Calculated properties

PBEsol run on Mg2Sn3O5 (magnesium tin oxide) (R3m) finished: calculated bandgap energy = 0.00 eV
r2SCAN run on Sc4YInN6 (scandium yttrium indium nitride) (Pm) finished: calculated bandgap energy = 0.92 eV
PBEsol run on sodium disulfide (P63/mmc), P = 6 GPa finished: calculated bandgap energy = 1.27 eV
SCAN run on rock-salt InP (Fm-3m) finished: calculated bandgap energy = 0.00 eV [experimental value: InP (phase not stated): band gap = 1.34 eV (ion-implanted)]
PBEsol run on germanium dioxide (C2221), (001) in-plane biaxial strain of +2%, no out-of-plane cell relaxation finished: calculated bandgap energy = 3.38 eV [experimental value: unstrained GeO2 (amorphous): optical gap = 5.63 eV]
HSE06 run on In2AlN3 (I-4m2) finished: calculated bandgap energy = 1.43 eV
r2SCAN run on rocksalt sodium fluoride, (001) in-plane biaxial strain of -2% finished: calculated bandgap energy = 7.60 eV [experimental value: unstrained NaF (Fm-3m): band gap = 11.5 eV]
HSE06 run on BiSbSe2Te, free-standing 2D crystal finished: calculated bandgap energy = 1.33 eV
r2SCAN+rVV10 run on HfTaSSe3 (P3m1) finished: calculated bandgap energy = 0.00 eV
optB86b-vdW run on C16 Al2Cu, (001) in-plane biaxial strain of +2% finished: calculated bandgap energy = 0.00 eV [experimental value: unstrained Al2Cu (Al2Cu type, I4/mcm): band gap = 0 eV (a metal, no gap)]
HSE06@PBE run on BaSrHf2O6 (barium strontium hafnium oxide) (Imm2) finished: calculated bandgap energy = 5.62 eV
GW (G0W0@PBE) run on Na4Mg2SeS3 (Fmm2) finished: calculated bandgap energy = 4.33 eV
PW91+SOC run on Au-Sn compound AuSn2 (Fm-3m) finished: calculated bandgap energy = 0.00 eV [experimental value: AuSn2 (Pbca): band gap = 0 eV (a metal, no gap)]
HSE06@PBE run on yttrium niobate (P2/c), initially P2/c finished: calculated bandgap energy = 5.39 eV [experimental value: YNbO4 (C2/c): optical gap = 4.3 eV (luminescence excitation spectrum)]
HSE06@PBE run on GeSnSi4N8 (P1) finished: calculated bandgap energy = 4.25 eV
HSE06 run on GaSc3O6 (gallium scandium oxide) (R3), (0001) in-plane biaxial strain of -0.5% finished: calculated bandgap energy = 6.18 eV